DFT results

crystal & symmetry & method & volume [Å³/atom] & expt. \\
\hline
orthorhombic CdAgPO$_4$ & Cmcm, No. 63 & LDA & 12.0 & - \\
AlB2-type titanium diboride & - & SevenNet-0 (machine-learned potential) & 8.6 & volume 8.55 Å³/atom (diffraction) \\
ScIn3O6 & Cm & MACE-MPA-0 (machine-learned potential) & 13.4 & - \\
trigonal BiBr$_3$ (bismuth(III) bromide) & P$\bar{3}$1m, No. 162 & MACE-MPA-0+D3(BJ) (machine-learned potential) & 35.7 & BiBr3 (C2/m): volume 36.37 Å³/atom (diffraction) \\